DFT results

Formula  Symmetry  Case  Method  Remark  Result  experiment
SiGe<sub>5</sub>  I-4m2  at 3 gigapascals  GFN1-xTB (tight binding)  without LO-TO splitting  top zone-centre optical mode 340 cm⁻¹  -
TiGe2O6  C2  -  MACE-MPA-0 (machine-learned potential)  -  incompressibility 24 GPa  -
fcc cobalt  -  -  PBE  -  DOS within ~0.2 eV of E<sub>F</sub> 1.192 states/eV per atom; Fermi-surface average of v<sub>F</sub> 3.697 10⁵ m/s; electron spin polarization in an energy window around E<sub>F</sub> -74.44 %; G<sub>H</sub> 100.7 GPa; VRH Young's modulus 260.8 GPa; C11 290.0 GPa  Young's modulus = 199.7 GPa (β (fcc), 298 K), C11 = 225 GPa (298 K); Co (P63/mmc): shear modulus = 75 GPa
KSbSe2  P2/c  +4.5% uniaxial strain along [001]  HSE06@PBE  -  calculated E<sub>gap</sub> 1.85 eV  -
GaB<sub>3</sub>N<sub>3</sub>P  P3m1  -  PBE+D3(BJ)  -  mean atomic volume 10.8 Å^3/atom  -
cubic lanthanum aluminate  -  -  LDA (VWN)  -  calculated minimum direct band gap 3.552 eV  LaAlO3 (R-3c): band gap = 5.6 eV (single crystal, optical measurement)
Na<sub>6</sub>SbBi  P-6m2  uniaxially strained by -0.5% along [1-100]  PET-MAD-S 1.6 (machine-learned potential)  without LO-TO splitting  top zone-centre optical mode 198 cm⁻¹  -
CrVBi2  P-3m1  -0.8% biaxial strain in the (0001) plane  PBEsol  -  net magnetic moment μ 1.19 μ_B/atom  -
AlB3N4  Imm2  -  PET-OMat-S+D3(BJ) (machine-learned potential)  -  mean atomic volume 10.6 Å^3/atom  -
Bi2SSeTe  -  sheet  r2SCAN  -  lowest optical-branch frequency at the BZ center (negative for an imaginary mode) 39.96 cm⁻¹  -
TaPtS<sub>3</sub>Se  -  nanosheet  PBE  -  DOS within ~0.2 eV of E<sub>F</sub> 0.621 states/eV per atom  -
chalcopyrite CuBSe<sub>2</sub>  -  -  PBEsol  -  m<sub>e</sub>* 0.42 mₑ  -